MnGa2O4 (I-4, #82)
functional: r2SCAN+U
rms vibrational amplitude of manganese along a single axis at T = 0 K: 0.047 Å
rms vibrational amplitude of gallium along a single axis at T = 0 K: 0.039 Å
rms vibrational amplitude of oxygen along a single axis at T = 0 K: 0.057 Å

Ti3Zn3C (Fd-3m, #227)
functional: r2SCAN
highest phonon frequency ω_max: 585 cm⁻¹
average phonon frequency ⟨ω⟩: 246 cm⁻¹
Debye temperature from the first moment of the phonon density of states: 472 K
largest phonon DOS gap: 208 cm⁻¹
zero-point vibrational energy (ZPVE): 45.8 meV atom⁻¹
specific isochoric heat capacity c_v at T = 298 K: 0.434 J g⁻¹ K⁻¹

Ag2CdGeTe4 (I-42m, #121)
functional: r2SCAN+rVV10
calculated E_gap: 0.1 eV

t-Te
functional: r2SCAN+rVV10 and r2SCAN
elastic modulus c11: 33.0 GPa
elastic modulus c12: 8.0 GPa
elastic modulus c13: 23.1 GPa
elastic modulus c33: 71.8 GPa
elastic modulus c44: 32.6 GPa
elastic modulus c14: 12.5 GPa
expt.: C11 = 32.7 GPa (trigonal, single crystal), C12 = 8.45 GPa (single crystal), C13 = 25.7 GPa (single crystal), C33 = 70.8 GPa (trigonal, single crystal, 298 K), C44 = 31.2 GPa (trigonal, single crystal)

SrAgTeF (P4/nmm, #129), p-type conduction
functional: HSE06 + spin-orbit coupling
thermopower at 900 K for a doping level of 1e+18 cm⁻³: 635 uV/K
thermopower at 900 K for a doping level of 1e+19 cm⁻³: 437 uV/K
thermopower at 900 K for a doping level of 1e+20 cm⁻³: 249 uV/K
thermopower at 900 K for a doping level of 1e+21 cm⁻³: 112 uV/K

CrI3 (R-3, #148)
functional: r2SCAN+U+rVV10
volume: 34 Å^3/atom

Cu2O (I4_1/amd, #141)
functional: r2SCAN
rms vibrational amplitude of copper along a single axis at T = 298 K: 0.133 Å
rms vibrational amplitude of oxygen along a single axis at T = 298 K: 0.123 Å

CoSb2O6 (P-31m, #162)
functional: HSE06
high-frequency dielectric constant: 3.85
real part of the refractive index: 1.96
n_max − n_min: 0.159
sub-bandgap reflectance: 0.105
high-frequency polarizability α_∞: 12.2 Å³ per formula unit

MgNiGa2 (Cmcm, #63)
functional: r2SCAN
room-temperature resistivity: 11 μΩ·cm

KCa4(BO3)3 (Ama2, #40)
functional: r2SCAN
elastic modulus c44: 55.6 GPa
elastic modulus c55: 47.3 GPa
elastic modulus c66: 48.9 GPa

Rb7NaSi8 (Pa-3), at 300 K
functional: r2SCAN
median mean free path of heat-carrying phonons: 16 nm
median phonon group velocity (heat-carrying modes): 1.6 km s⁻¹
median heat-carrier lifetime: 7.9 ps

Ag2GeO3 (Cmc2_1, #36)
functional: HSE06 + spin-orbit coupling
intrinsic electron or hole concentration at 600 K: 7.3e+14 per cm³
intrinsic electron or hole concentration at 900 K: 7.1e+16 per cm³